[mBEEF] rhombohedral CsSbCl6 in R-3, +1.2% biaxial strain in the (0001) plane: computed band gap = 2.49 eV
[sX-LDA] alpha-CaF2: computed band gap = 9.37 eV; vs measured: band gap = 11.8 eV
[r2SCAN+SOC] Ge3Sn2SeTe4 in I4mm (remark: doubtful: the gap is so narrow that the bands may be crossed or inverted): computed band gap = 0.05 eV
[r2SCAN+D3(BJ)-ATM+SOC] trigonal In5AlP4Sb2 in P3m1, +1.5% uniaxial strain along [1-100]: computed band gap = 0.00 eV
[HISS] hexagonal HfZrNbN3 in P-6m2: computed band gap = 0.00 eV
[DFT-r2SCAN] CdZnSe2 in P63mc, on the lattice of HgZnSe2: computed band gap = 1.17 eV; vs measured: unstrained CdZnSe2 (alloy, F-43m): band gap = 2.1 eV (experimental value quoted from Adachi's 2009 compilation)
[HSE06+D3] RuO4 in I-42m, at 1.5 GPa: computed band gap = 3.60 eV
[DFT-HSE06] rhombohedral GaAlB3N5 in R3m, at 5 GPa: computed band gap = 3.64 eV
[DFT (LDA)] monoclinic ordered Ta0.5Nb0.5PtPd4 in C2/m, +4.5% uniaxial strain along [100]: computed band gap = 0.00 eV
[DFT-PBEsol] orthorhombic RbNbSe3 in Cmc21, +1% biaxial strain in the (001) plane: computed band gap = 0.00 eV
[DFT-HSE06] chalcopyrite CuGaSe2 in I-42d, at 2 GPa: computed band gap = 1.48 eV; vs measured: CuGaSe2 (chalcopyrite, I-42d) at ambient pressure: band gap = 1.73 eV (low temperature)
[DFT-HSE06] tetragonal ordered ThNBr0.75Cl0.25 in I4mm: computed band gap = 3.75 eV